Calculated properties

TiMg2GeO6 [R3, #146] by HSEsol -> calculated band gap 4.9 eV
InAlAs2 [P-3m1], (10-10) surface, 6.7 Å film by r²SCAN -> calculated band gap 0.0 eV
TiHfCN [P3m1, #156] by rev-vdW-DF2 -> calculated band gap 0.0 eV
W [Im-3m], (110) surface, 4.5 Å film by PW91 -> calculated band gap 0.0 eV [experiment: bulk W (Im-3m): band gap 0 eV (a metal, no gap)]
YSc2InN4 [I-4m2] by GGA-PBE -> calculated band gap 0.7 eV
Ni2B (100) [I4/mcm, #140], 5.0-Å-thick slab by GGA-PBEsol -> calculated band gap 0.0 eV [experiment: bulk Ni2B (I4/mcm): band gap 0 eV (metallic, no gap)]
zinc-blende CdSe (110), 6.5-Å-thick slab by PBE+D4 -> calculated band gap 1.5 eV [experiment: bulk CdSe (sphalerite, F-43m): band gap 1.7 eV (300 K, direct)]
MnSb [P63/mmc], (11-20) surface, 6.0 Å film by GGA-PBEsol -> calculated band gap 0.0 eV
Pd2GeSi [P21/m], (010) surface, 7.0 Å film by r²SCAN -> calculated band gap 0.0 eV
AuGa2 [Fm-3m], (110) surface, 6.6 Å film by PBE+D3 -> calculated band gap 0.0 eV [experiment: bulk AuGa2 (CaF2 type, Fm-3m): band gap 0 eV (a metal, no gap)]
HfSi2C3 [Cmc21] by HSEsol -> calculated band gap 0.9 eV
As2Se3 [R-3m, #166] by LDA -> calculated band gap 0.0 eV [experiment: As2Se3 (amorphous): optical gap 1.76 eV (Tauc plot)]
α-GaLiO2 (11-20), 4.4-Å-thick slab by GGA-PBEsol -> calculated band gap 2.0 eV [experiment: bulk GaLiO2 (orthorhombic, Pna21): band gap 5.6 eV]
ordered SnSe0.5Te0.5 [C2/m, #12] by HSE (remark: doubtful: the step to a band edge, which was taken from another method's bands, may not hold here) -> calculated band gap 0.0 eV
3R-InAgO2 by GGA-PBE (remark: doubtful: the gap is so narrow that the bands may be crossed or inverted) -> calculated band gap 0.1 eV [experiment: band gap 2.05 eV (3-layer polytype, powder, diffuse reflectance)]
LiPO2H2 [C2/m] by HSE06@PBE -> calculated band gap 6.8 eV
SnScGeSbSe2S3 [P3m1, #156] by HSE -> calculated band gap 0.9 eV
HfWSe4 [P1, #1] by rev-vdW-DF2 -> calculated band gap 0.0 eV
Bi2O2Se [Fmmm, #69] by GGA-PBE -> calculated band gap 0.5 eV
CuMn (11-20) [R-3m, #166], 5.1-Å-thick slab by GGA-PBE (remark: not the ground state) -> calculated band gap 0.0 eV
NbSSe [P-3m1], sheet, 1 layer by LDA -> calculated band gap 0.0 eV
Sc2SeTe2, sheet by LAK -> calculated band gap 1.0 eV
Ti3GaBe2 (10-10) [P-3m1, #164], 11.0-Å-thick slab by GGA-PBE -> calculated band gap 0.0 eV
brucite H2MgO2 [P-3m1] by r²SCAN+rVV10 -> calculated band gap 5.3 eV
B2AsSb (11-20) [R3m, #160], 5.3-Å-thick slab by GGA-PBEsol -> calculated band gap 0.0 eV
ordered Sc0.5Al0.5N [Pmn21, #31] by HSE03 -> calculated band gap 2.2 eV
HfZrGeTiO8 [I-4, #82] by HSE -> calculated band gap 3.9 eV
SnGe2S3 (11-20) [P3m1, #156], 3.8-Å-thick slab by HSE -> calculated band gap 1.7 eV
Rh3IrAs4I4, freestanding sheet by LDA -> calculated band gap 0.0 eV
ordered MoS1.5Se0.5 [Pm, #6], freestanding sheet, 2-layer by r²SCAN+D3(BJ) -> calculated band gap 1.0 eV [experiment: MoS1.5Se0.5 (alloy, P63/mmc): optical gap 1.79 eV (1 layer, photoluminescence)]
AlInS3 (11-20) [R3c, #161], 9.4-Å-thick slab by GGA-PBEsol -> calculated band gap 1.4 eV
Al2Mg3N4 [C2/c, #15] by PBE+D3 -> calculated band gap 2.9 eV